PBE run on Al1 N5 Nb4 (C2/m, no. 12), biaxially strained by -3% in the (100) plane finished: average volume per atom = 10 A^3/atom
MACE-MPA-0 (machine-learned potential) run on Fe7Ni (Im-3m) finished: average volume per atom = 12 A^3/atom
PBEsol run on Cr1 P1 Ti1 (P-62m, no. 189), external pressure of 10 GPa finished: average volume per atom = 12 A^3/atom; vs experimental value: Cr1 P1 Ti1 (P-62m) at ambient pressure: volume 12.96 Å³/atom (diffraction)
EAM (force field) run on Ag1 Al3 (P4/mmm, no. 123), biaxially strained by -2% in the (001) plane finished: average volume per atom = 16 A^3/atom
PBEsol run on Pb2 S1 Se1 (R-3m, no. 166) finished: average volume per atom = 27 A^3/atom
SCAN run on CsCl-type argentous fluoride, biaxially strained by -2% in the (001) plane finished: average volume per atom = 13 A^3/atom; vs experimental value: unstrained AgF (Fm-3m): volume 14.89 Å³/atom (diffraction)
PBE run on CsAgO (I4/mmm) finished: average volume per atom = 29 A^3/atom; vs experimental value: volume 26.96 Å³/atom (diffraction)
PBEsol run on Al1 Nb2 O8 Sc1 (C222, no. 21), biaxially strained by +1.2% in the (010) plane finished: average volume per atom = 12 A^3/atom
MACE-MPA-0 (machine-learned potential) run on Se6 Ti1 Zr2 (Immm, no. 71) finished: average volume per atom = 23 A^3/atom
PBEsol run on Ag2 Au1 Cu1 In12 (Pmm2, no. 25), external pressure of 2 GPa finished: average volume per atom = 23 A^3/atom
PW91 run on MgZnO2 (P3m1) finished: average volume per atom = 12 A^3/atom
PBE run on SnNbGe2 (P3m1) finished: average volume per atom = 28 A^3/atom
LDA run on Na3FeO4 (sodium ferrate(V)) (Pmn2_1, no. 31), biaxially strained by -0.8% in the (001) plane finished: average volume per atom = 12 A^3/atom
PBEsol run on Ca3 P4 (Fdd2, no. 43) finished: average volume per atom = 22 A^3/atom
PBE run on Co3 Fe4 Ni1 (Cmmm, no. 65), [010] axis strained uniaxially by -0.75% finished: average volume per atom = 11 A^3/atom
PBE run on Al4 Cu1 Rh1 (P4/mmm, no. 123) finished: average volume per atom = 17 A^3/atom
PBE run on Al2 Ga1 N3 (P3m1, no. 156), biaxially strained by +1% in the (0001) plane finished: average volume per atom = 11 A^3/atom
PET-MAD-S 1.6 (machine-learned potential) run on Al1 Lu1 Nb1 Zr1 (Pmm2, no. 25) finished: average volume per atom = 21 A^3/atom
MACE-MPA-0 (machine-learned potential) run on Sr2ZrNbO6 (P4/mmm) finished: average volume per atom = 14 A^3/atom
MS2 run on S (elemental sulfur) (C2/m, no. 12) finished: average volume per atom = 19 A^3/atom; vs experimental value: S (Fddd): volume 25.32 Å³/atom (diffraction)
SevenNet-l3i5 (machine-learned potential) run on Fe3 Li4 Mo1 P4 (Amm2, no. 38) finished: average volume per atom = 14 A^3/atom
PBEsol+D3(BJ) run on Li4 O1 S1 (P-43m, no. 215) finished: average volume per atom = 17 A^3/atom
PBE+U run on Co1 Ga3 O6 (R3, no. 146) finished: average volume per atom = 10 A^3/atom
r2SCAN run on Hg4 Ni1 (Im-3m, no. 229), external pressure of 3 GPa finished: average volume per atom = 22 A^3/atom
PBE run on InSb (indium monoantimonide) (Pmmn, no. 59), [010] axis strained uniaxially by -2% finished: average volume per atom = 28 A^3/atom; vs experimental value: unstrained InSb (F-43m): volume 33.85 Å³/atom (diffraction)
PBEsol run on Co3 Cu3 Sn2 (Amm2, no. 38), biaxially strained by -4.5% in the (001) plane finished: average volume per atom = 13 A^3/atom
PET-MAD-S 1.6 (machine-learned potential) run on Hf1 Mo2 N3 (C2/m, no. 12), C2/m ordering, 33% unlike pairs finished: average volume per atom = 11 A^3/atom
PET-OMat-S (machine-learned potential) run on Ge3 Si1 (P3m1, no. 156) finished: average volume per atom = 23 A^3/atom
PBEsol run on Ag1 Ni4 Pd1 Sn2 (R3m, no. 160) finished: average volume per atom = 14 A^3/atom
PBEsol run on Gd2O3 (gadolinium sesquioxide) (P6/mmm, no. 191) finished: average volume per atom = 19 A^3/atom; vs experimental value: Gd2O3 (Ia-3): volume 15.80 Å³/atom (293 K, diffraction)
PET-OMat-S (machine-learned potential) run on C3 Hf1 Nb1 Ta1 (P3m1, no. 156) finished: average volume per atom = 12 A^3/atom
PBE+D3(BJ) run on Bi1 S1 Sb1 Te2 (R3m, no. 160) finished: average volume per atom = 30 A^3/atom